First-principles data

θ-Al2Cu [I4/mcm, tetragonal] was studied in DFT (r2SCAN), where its lattice constant a equals 5.997 Å and its lattice constant c equals 4.805 Å. When Al2Cu (I4/mcm) is measured, a = 6.067, c = 4.877 Å (θ).
Within revTPSS, Tl3AsSe3 [R3m] is found to have a lattice constant a of 9.923 Å and a lattice constant c of 7.046 Å. In the lab, it shows a = 9.87, c = 7.094 Å (single crystal).
Within BEEF-vdW, K3B6O10Br [R3m] is found to have a lattice constant a of 10.240 Å and a lattice constant c of 9.053 Å. Measurements on K3B6O10Br (R3m) find a = 10.115, c = 8.859 Å (293 K, diffraction).
CsNO3 [P31] was studied in PBE+D3, where its lattice constant a equals 11.004 Å and its lattice constant c equals 7.790 Å. Measurements on it find a = 10.902, c = 7.74 Å (diffraction).
tetragonal TlInSe2 [I4/mcm] was studied in optB86b-vdW, where its lattice constant a equals 8.063 Å and its lattice constant c equals 6.897 Å. As measured, TlInSe2 (I4/mcm) has a = 8.075 Å.
rhombohedral Sb [R-3m] was studied in vdW-DF-cx, where its lattice constant a equals 4.336 Å and its lattice constant c equals 11.153 Å. Experiment gives it a = 4.307, c = 11.273 Å (rhombohedral, hexagonal axes).
Within LAK, Se3Zr [P2_1/m, monoclinic] is found to have a lattice constant a of 5.590 Å, a lattice constant b of 3.828 Å, a lattice constant c of 9.816 Å and a cell angle β of 97.61 degrees. In the lab, Se3Zr (P21/m) shows a = 5.415, b = 3.753 Å (monoclinic quasi-1D Se3Zr, 300 K, powder XRD, on the paper's own axes).
L12 FePd3 was studied in r2SCAN+rVV10, where its lattice constant a equals 3.844 Å. When FePd3 (Pm-3m) is measured, a = 3.849 Å.
Cu2Sc [I4/mmm, tetragonal] was studied in PBE0, where its lattice constant a equals 3.296 Å and its lattice constant c equals 8.396 Å.
Within revPBE, CuP2 [P2_1/c, monoclinic] is found to have a lattice constant a of 5.849 Å, a lattice constant b of 4.863 Å, a lattice constant c of 7.602 Å and a cell angle β of 112.55 degrees. In the lab, it shows a = 5.8, b = 4.806, c = 7.526 Å (X-ray diffraction, on the paper's own axes).
HfNiSn half-Heusler was studied in DFT (r2SCAN), where its lattice constant a equals 6.077 Å. In experiments on it, a = 6.084 Å (diffraction).
Within hybrid DFT (HSE06), AlC2Ti3 [P6_3/mmc, hexagonal] is found to have a lattice constant a of 3.056 Å and a lattice constant c of 18.530 Å. In the lab, AlC2Ti3 (P63/mmc) shows a = 3.079, c = 18.589 Å (polycrystal, Rietveld refinement).
Within vdW-DF-cx, NiAs-type NiS is found to have a lattice constant a of 3.417 Å and a lattice constant c of 5.123 Å. When NiS (P63/mmc) is measured, a = 9.616 Å (hexagonal).
Within HSE06+D3, Ge2Hf3 [P4/mbm, tetragonal] is found to have a lattice constant a of 7.031 Å and a lattice constant c of 3.657 Å. As measured, Ge2Hf3 (P4/mbm) has a = 7.06, c = 3.72 Å (U3Si2 type).
Within PBE0, AgPd(IO3)3 [P-1] is found to have a lattice constant a of 7.577 Å, a lattice constant b of 8.346 Å, a lattice constant c of 8.422 Å, a cell angle α of 63.82 degrees, a cell angle β of 78.13 degrees and a cell angle γ of 83.54 degrees.
B6Eu [Pm-3m, cubic] was studied in PBE+D3, where its lattice constant a equals 4.122 Å. In the lab, B6Eu (Pm-3m) shows a = 4.175 Å (CaB6 type).